First-principles data

| Compound | Space group | System | experimental value | Theory | Remark | Electron affinity χ [eV] |
|---|---|---|---|---|---|---|
| cotunnite-type CaH2(010) slab | - | 7.1 Å slab | - | r2SCAN | - | 1.09 |
| monoclinic CrCl3 | - | sheet, 2L | - | HSE06 | - | 4.49 |
| wurtzite AlN | P63mc | (11-20) surface, 4.7 Å film | AlN (wurtzite, P63mc): electron affinity = 1.9 eV (298 K) | PBEsol | - | 3.41 |
| Bi3SbTe6 | Cm, no. 8 | sheet, 1-layer | - | r2SCAN+D3(BJ) | - | 4.27 |
| rutile SnO2(100) slab | P42/mnm, no. 136 | 7.2 Å slab | SnO2 (P42/mnm): electron affinity = 4.9 eV | PBE+D3(BJ) | - | 6.41 |
| GeTe | - | (11-20) film, ≈13 Å thick, Ge → Sn substitution at the outermost Ge sites | - | LDA | - | 4.19 |
| AgP2(001) slab | P21/c, no. 14 | 10.9 Å slab | - | HSE06@PBE | doubtful: the step to a band edge, which was taken from another method's bands, may not hold here | 5.08 |
| CdHgTe2(100) slab | Pmn21, no. 31 | 6.9 Å slab | - | PBEsol | - | 3.88 |
| 2H-WSSe | P63mc | sheet, 3 layers | - | HSE06@PBE | doubtful | 2.94 |
| α-SnSe | - | sheet, 1-layer | SnSe (orthorhombic (GeS-type, Pnma)): electron affinity = 4.03 eV ((100) face, photoemission plus optical absorption) | PBE | - | 3.34 |
| chalcopyrite CuInS2 | I-42d | (110) surface, 7.8 Å film | CuInS2 (chalcopyrite, I-42d): electron affinity = 4.04 eV | PBEsol | - | 4.40 |
| SnSb2Te4 | R-3m, no. 166 | sheet, 2L | - | r2SCAN+rVV10 | - | 4.23 |
| AgReO4(001) slab | I41/a, no. 88 | 5.8 Å slab | - | PBEsol | - | 5.26 |
| BiSb(11-20) slab | R3m, no. 160 | 8.9 Å slab | - | rSCAN | - | 4.29 |
| B3 AlP(110) slab | - | 3.8 Å slab | - | LDA | - | 4.01 |
| Sn2S3Se | Pmc21 | sheet, 1 layer | - | revTPSS | doubtful | 5.31 |
| WSeTe | P63mc, no. 186 | sheet, 3L | - | PBE | doubtful | 5.01 |
| GaAl3N4(010) slab | Cm, no. 8 | 6.3 Å slab | - | HSE06@PBE | - | 2.93 |
| zinc-blende SiGe | F-43m | (110) surface, 5.9 Å film, hydrogen-capped | - | PBE0@PBE | - | 2.56 |
| Sb4SeS5 | Cm, no. 8 | sheet, 2L | - | r2SCAN+D4 | doubtful | 4.83 |
| LaNbO4 | I41/a | (001) surface, 11.7 Å film | - | PBEsol | - | 3.03 |
| ZnO | F-43m | (110) surface, 6.5 Å film | ZnO (P63mc): electron affinity = 4.17 eV (from conduction band minimum versus vacuum) | HSE06@PBE | - | 4.58 |
| monoclinic Ag2CO3(001) slab | - | 10.0 Å slab | - | PBE | - | 4.96 |
| CdZnTe2(11-20) slab | R3m, no. 160 | 9.0 Å slab | - | HSE06@PBE | - | 3.55 |